First-principles data

L21 NbRu$_2$Al; vdW-DF3-opt1; density of states within about 0.2 eV of the Fermi level 0.080 states/eV per atom
MgSn$_4$Se$_5$ in #166, -1% biaxial strain in the (0001) plane; GGA-PBEsol; lowest optical phonon at the zone centre (negative if imaginary) 42.12 cm⁻¹
Li$_2$Ga in #63; r²SCAN; lattice constant a 4.517 Å; lattice constant b 9.381 Å; lattice constant c 4.319 Å; density 3.034 g/cm³; mean distance to the nearest neighbour 2.635 Å; shortest distance from Ga to its first shell of neighbours 2.587 Å; vs experiment: a = 4.562, b = 9.542, c = 4.364 Å (X-ray diffraction, on the paper's own axes)
magnesium boron nitride in #123, +2.4% uniaxial strain along [110]; rSCAN; energy relative to the unstrained cell 2.478 meV/atom; uniaxial stress, positive in tension 3.166 GPa
c-boron nitride, +2.25% shear strain between [110] and [001]; r²SCAN; energy relative to the unstrained cell 4.342 meV/atom; shear stress 10.49 GPa
Na$_2$LiBi in #194, on the lattice of Na2LiSb; GGA-PBEsol; mean distance to the nearest neighbour 3.010 Å; mean distance from the Bi site to its 11 nearest neighbours 3.146 Å
TaRhNi4 in F-43m, -0.75% biaxial strain in the (001) plane; HSE; theoretical band gap 0.00 eV
ScHf4 in I4/m; TM; energy of formation 0.09 eV/atom
InAlPAs in Pmm2, +3% biaxial strain in the (001) plane, other dimensions held; HSE; theoretical band gap 1.53 eV
BaTaNO2 in P4mm; DFT-LDA; mean electron mass 0.42 m_e
Ga$_2$AlPBi$_2$ in #44; OFR2 (remark: doubtful: it includes the strain energy of another functional's geometry); energy of formation -0.09 eV/atom
ZnGaAlS2O2 in C2, +2% biaxial strain in the (001) plane, other dimensions held; HSE; mean distance to the nearest neighbour 1.983 Å; shortest distance from Al to its first shell of neighbours 1.785 Å; longest distance from Al to its first shell of neighbours 1.785 Å
germanium(IV) chloride in #121; RPA@r2SCAN; energy of formation -1.07 eV/atom
chalcopyrite silver indium diselenide in #122, -1.5% uniaxial strain along [110]; HSE; theoretical band gap 0.97 eV; vs experiment: unstrained AgInSe2 (chalcopyrite, I-42d): band gap 1.24 eV
ordered GaTe$_{0.5}$Se$_{0.5}$ in #6; MS-B86bl; hole mass (harmonic mean over directions) 0.172 m_e
BaSrCaFeO$_5$ in #44; PET-OMat-S (machine-learned potential) (remark: without LO-TO splitting); top optical phonon 558 cm-1
RbAgTe in #129; GGA-PBEsol; energy of formation -0.58 eV/atom
AuGaTe2 in I-42d; HSE (remark: doubtful: the gap is so narrow that the bands may be inverted); mean electron mass 0.03 m_e
half-Heusler LaPdBi; HSE; theoretical band gap 0.50 eV; vs experiment: band gap 0.05 eV (polycrystal, Arrhenius slope of high-temperature resistivity)
EuPdGe$_3$ in #107, on the lattice of EuNiGe3; r²SCAN; net moment 1.35 μB/atom
CdZn$_7$Se$_2$Te$_6$ in #25, -0.8% biaxial strain in the (010) plane; GGA-PBEsol (remark: doubtful); mean electronic relative permittivity 8.821; long-wavelength refractive index (mean over directions) 2.970
CsRbAuBi in #40, on the lattice of CsKAuBi; r²SCAN; mean distance to the nearest neighbour 3.168 Å; mean distance from the Rb site to its 2 nearest neighbours 3.530 Å
InGaSe2I2 in Cm, -1.5% biaxial strain in the (010) plane; rVV10; lowest optical phonon at the zone centre (negative if imaginary) 29.54 cm⁻¹
LaCuS$_2$ in #156, at 1 GPa; r2SCAN+D3(BJ); lowest optical phonon at the zone centre (negative if imaginary) 67.70 cm⁻¹; mean electronic relative permittivity 7.755; long-wavelength refractive index (mean over directions) 2.785; birefringence (extraordinary less ordinary index) -0.001
gallium niobate in #82; r²SCAN (remark: doubtful); hole mass (harmonic mean over directions) 3.859 m_e
MgSc2B6 in P6/mmm; HSE (remark: without LO-TO splitting); top optical phonon 848 cm-1
antimony(III) phosphate in #63; HSE; theoretical smallest direct gap 5.185 eV
Cd4SnTe5 in Imm2; GGA-PBEsol; theoretical smallest direct gap 1.232 eV
MgScAlO4 in Imma; PET-MAD-S 1.6 (machine-learned potential); volume 10.7 Å³/atom
bismuth metasilicate in #36; evGW0@r2SCAN; theoretical band gap 4.04 eV
TiIrAgAl6 in P4mm; GGA-PBEsol; volume 18.1 Å³/atom
Rb2NbSeI2Br3 in Fmm2; mBEEF; energy of formation -1.34 eV/atom